Calculated properties

Within PET-OMAD-S (machine-learned potential), MgB2SnO6 in R-3 is found to have a bulk elastic modulus of 146 GPa. Within r2SCAN, rhombohedral ordered GaP₀.₅Sb₀.₅ in No. 166 (with the lattice vectors of In₂PSb) is found to have a DOS within ~0.2 eV of EF of 0.515 states/eV per atom, a Fermi-surface average of vF of 7.825 10⁵ m/s, a free-carrier plasma energy averaged over all directions of 6.502 eV, a Drude plasma frequency for light polarized in the basal plane of 6.691 eV, an ωp ∥ c of 6.106 eV and a product of resistivity and electron mean free path, averaged over directions of 11.01 10⁻¹⁶ Ω m². rhombohedral ordered Sc₀.₅Al₀.₅N in No. 160 was studied in r2SCAN+rVV10, where its computed lowest direct band-gap energy E_dir equals 3.532 eV. Within PET-OMAD-S (machine-learned potential), tetragonal ordered Zn₀.₅Hg₀.₅Te in No. 115 is found to have a bulk elastic modulus of 45 GPa. Within PET-OMat-S (machine-learned potential), tetragonal BeO₄S in No. 82 is found to have a Hill-averaged shear modulus GH of 38.30 GPa, a VRH-averaged elastic modulus E of 83.62 GPa, an elastic stiffness coefficient c11 of 86.34 GPa, an elastic stiffness coefficient c12 of -21.41 GPa, an elastic stiffness coefficient c13 of 25.61 GPa and an elastic stiffness coefficient c33 of 95.38 GPa. Within PBEsol, hexagonal Be in No. 194 (ε_[0001] = +2.4%, uniaxial) is found to have a phonon-limited electrical resistivity ρc at room temperature of 5.112 μΩ·cm and an electron mean free path at room temperature of 61.01 nm. In the lab, unstrained Be (P63/mmc) shows a resistivity of 3.57 μΩ cm (along c, 298 K). Within PBEsol, tetragonal H₂Ti in No. 139 (with the lattice vectors of ZrH₂) is found to have a (ρλ)_ab of 21.28 10⁻¹⁶ Ω m² and a ρ × λ parallel to the c axis of 18.65 10⁻¹⁶ Ω m². AlB2-type B₂Mo was studied in r2SCAN, where its cell volume per atom equals 8.7 Å³/atom. Experiment gives it a volume of 8.14 Å³/atom (diffraction). Within LDA, tetragonal CuIn₂Rh in No. 123 is found to have a DOS within ~0.2 eV of EF of 0.462 states/eV per atom and a Fermi-surface average of vF of 5.678 10⁵ m/s. SrAgTeF in P4/nmm was studied in PBEsol, where its average nearest-neighbor distance equals 2.682 Å, its a-axis lattice constant equals 4.297 Å and its average distance from the Sr site to its 4 nearest neighbors equals 2.514 Å. In experiments on SrAgTeF (P4/nmm), a = 4.34 Å. fluorite CaF₂ (pressure: 16 GPa) was studied in PBEsol (remark: without LO-TO splitting), where its ω_max(Γ) equals 395 cm-1. In experiments on CaF2 (fluorite, Fm-3m) at ambient pressure, the highest zone-centre phonon is 323 cm⁻¹ (single crystal, 300 K, Raman spectroscopy). trigonal Al₂Si₂Sr in No. 164 was studied in PET-OMAD-S (machine-learned potential), where its E_f equals -0.30 eV per atom.